Simulation summary

Q: What does DFT-r2SCAN give for M'-LuO4Ta?
A: The volume is 11.9 Å³ per atom.
Experiment gives it a volume of 11.92 Å³/atom (diffraction).

Q: What does DFT-r2SCAN give for MgMnO6TiV [P1, #1]?
A: The largest atomic moment is 3.94 μB, the magnetisation is 0.00 T and the lead of parallel spins over the best other order is -8 meV per magnetic atom.

Q: What does DFT-r2SCAN give for Al2LaLuO6 [Pmn21, #31]?
A: The volume is 10.5 Å³ per atom.

Task: estimate the r2SCAN+D4 result for CCl2OPt [P-1, #2].
Answer: theoretical least direct gap 2.63 eV

Task: estimate the r2SCAN+rVV10 result for LiCu3S2 [C2/m].
Answer: magnetic moment 0.00 μB per atom

Q: What does r2SCAN+rVV10 give for Br2Cs2ORb2 [I4/mmm, #139]?
A: The magnetic moment is 0.00 μB per atom.

Task: estimate the DFT-r2SCAN result for Al2O6Te [R3, #146].
Answer: bulk modulus 164 GPa

Task: estimate the optB86b-vdW result for LaSnBr5 [Amm2].
Answer: theoretical band gap 2.17 eV

Q: What does DFT-HSE06 give for Li8S7Sb2 [P2, #3]?
A: The theoretical least direct gap is 2.86 eV.

Q: What does DFT-r2SCAN give for TcMnGa2 [Fm-3m]?
A: The shear modulus is 62 GPa and the Young's modulus is 164 GPa.

Task: estimate the r2SCAN+rVV10 result for H2HfO6P2 [P-3, #147].
Answer: density 4.19 g/cm³, energy above competing phases -21 meV/atom and cohesive energy 5.59 eV/atom

Q: What does r2SCAN+U+rVV10 give for LiCo2O3 [P-3m1]?
A: The magnetic moment is 0.00 μB per atom.